Computed values

crystal  space group  case  method  remark  result  lab value
HfNb$_3$CN$_2$  Imm2  (010) surface plane, slab thickness = 11.1 Å  r²SCAN  -  specific surface energy 1.75 J m⁻²  -
Hf$_4$AlP  P4/mcc  (101) surface plane, slab thickness = 6.1 Å  HSE  -  calculated electronic band gap 0.00 eV  -
hexagonal perovskite cesium trichlorovanadate(II)  -  -  HSE  not the ground state  net magnetization 0.60 μB/atom  -
BaZn$_2$Bi$_2$  P$\bar{3}$m1  Cd$_{\mathrm{Zn}}$, 1 of 12 replaced  GGA-PBEsol  -  electronic density of states near the Fermi level (within about 0.4 eV) 0.113 states/eV per atom  -
rocksalt magnesium selenide  Fm$\bar{3}$m  Sn$_{\mathrm{Se}}$, 1 of 27 replaced  r²SCAN+D3(BJ)  doubtful: it includes the strain energy of another functional's geometry  energy of substitution 5.24 eV  -
Ca$_2$CdAsSb  Cmc2$_1$  (100) surface plane, slab thickness = 6.6 Å  WC  doubtful: it includes the strain energy of another functional's geometry  specific surface energy 0.91 J m⁻²  -
MgZn6O7  R3m  neutral H interstitial, 42-atom cell, from the pure elements  BLYP  doubtful: it includes the strain energy of another functional's geometry  energy of formation 2.01 eV  -
GaAl$_3$BAs$_5$  R3m  -  HSEsol  -  CBM effective mass 0.14 m₀  -
InGaAl3Sb5  Cm  -  LDA  -  m$_h$* (harmonic average over directions) 0.105 m₀  -
alpha-polonium  -  (311) surface plane, slab thickness = 6.0 Å  LDA  doubtful: it includes the strain energy of another functional's geometry  specific surface energy 0.47 J m⁻²  -
CsNa$_2$TaSeS$_3$  Cm  -  LDA  doubtful: it includes the strain energy of another functional's geometry  mixing energy relative to CsNa$_2$TaS$_4$ and CsNa$_2$TaSe$_4$ in the I$\bar{4}$2m structure -1.879 meV/atom  -
RaCdSbF  P4/nmm  neutral F vacancy, 32-atom cell, from the pure elements  HSE  doubtful: it includes the strain energy of another functional's geometry  energy of formation 6.20 eV  -
YRh$_3$P  I4mm  (100) surface plane, slab thickness = 7.9 Å  HSE  -  calculated electronic band gap 0.00 eV  -
Cs$_2$AgVS$_4$  Fddd  Ti$_{\mathrm{V}}$, 1 of 4 replaced  r²SCAN  -  maximum atom-resolved spin moment 0.084 μB  -
Ti4AuIn3  P4/mmm  (110) surface, 4.2 Å film  HISS  doubtful: it includes the strain energy of another functional's geometry  specific surface energy 1.51 J m⁻²  -
NaLi$_2$LaP$_2$  P$\bar{3}$m1  (11$\bar{2}$0) surface plane, slab thickness = 10.7 Å  r²SCAN  -  specific surface energy 0.95 J m⁻²  -
WRu2Zn  P4/mmm  -  vdW-DF3-opt1  doubtful: it includes the strain energy of another functional's geometry  formation energy per atom -0.08 eV per atom  -
TaV$_2$Ge$_2$  P4/mbm  -  PBEsol+DMFT  -  largest long-lived d-shell local moment in the paramagnetic state 0.290 μB; maximum equal-time d-shell moment 1.878 μB; quasiparticle mass renormalization 1.259  -
In2GaNSb2  P3m1  (11-20) surface, 8.2 Å film  HSE  doubtful: this k-mesh is coarse for a metal  ionization energy 4.91 eV  -
barium yttrium oxide (BaY$_2$O$_4$)  Cmcm  -  r²SCAN  -  unit cell dimension a 3.429 Å; lattice parameter b 11.31 Å; lattice constant c 11.41 Å  -
CrFe$_2$Rh$_3$  Cmmm  -  GGA-PBEsol  doubtful  frequency of the lowest Γ-point optical mode (negative values denote imaginary frequencies) 110.9 cm⁻¹  -
cerium(III) nitride (CeN)  Fm$\bar{3}$m  (110) surface plane, slab thickness = 7.1 Å  optPBE-vdW  -  vacuum work function 2.67 eV  -
Co$_2$PtNi$_2$  R$\bar{3}$m  (10$\bar{1}$1) surface plane, slab thickness = 4.4 Å  PBEsol+DMFT  -  largest long-lived d-shell local moment in the paramagnetic state 1.676 μB; maximum equal-time d-shell moment 1.910 μB; quasiparticle mass renormalization 4.258  -
Nb$_2$CoNi$_3$  P6$_3$/mmc  (10$\bar{1}$0) surface plane, slab thickness = 12.3 Å  GGA-PBEsol  -  net magnetization 0.11 μB/atom  -
BaCdO$_2$  Pnma  (001) surface plane, slab thickness = 17.9 Å  optB88-vdW  -  ionization energy 5.15 eV  -
iron orthovanadate (FeVO$_4$)  Imma  F$_{\mathrm{O}}$ (next to 1 V), 1 of 16 replaced  HSE  doubtful: the cell isn't fully relaxed  calculated maximum bandgap in the neighbourhood of the Fermi energy 2.641 eV; calculated gap between the highest occupied and lowest unoccupied levels 2.641 eV; net spin magnetisation per cell 1 μB; maximum atom-resolved spin moment 4.167 μB  undoped FeVO4 (phase I, P-1): band gap 2.1 eV
Ti2HfMoC4  C2/m  -  PET-OMAD-S (machine-learned potential)  -  frequency of the lowest Γ-point optical mode (negative values denote imaginary frequencies) 145.9 cm⁻¹  -
L21 ZrCo$_2$Al  -  -  HSE  -  net magnetization 0.26 μB/atom  saturation moment per atom 0.1975 μB
AuAg$_2$In  P4/mmm  Pb$_{\mathrm{In}}$, 1 of 8 replaced  LDA  -  electronic density of states near the Fermi level (within about 0.4 eV) 0.315 states/eV per atom  -
Ba2CuAsO  P21/m  -  GGA-PBEsol  -  m$_h$* (harmonic average over directions) 0.376 m₀; polycrystalline shear modulus in the Voigt-Reuss-Hill approximation 28.28 GPa; VRH Young's modulus 72.33 GPa; Voigt-Reuss-Hill Poisson ratio ν$_{VRH}$ 0.279; polycrystalline longitudinal sound velocity 3.920 km/s; v$_t$ (polycrystal) 2.170 km/s  -
Ba$_3$Bi$_4$O$_{12}$  Im$\bar{3}$  neutral Vac$_{\mathrm{Ba}}$, 38-atom host supercell, chemical potentials taken from the elemental phases  optPBE-vdW  doubtful: it includes the strain energy of another functional's geometry  energy of formation 7.92 eV  -
CrHg$_5$O$_6$  C2/c  -  HSE  -  calculated maximum bandgap in the neighbourhood of the Fermi energy 1.917 eV; calculated gap between the highest occupied and lowest unoccupied levels 1.917 eV  -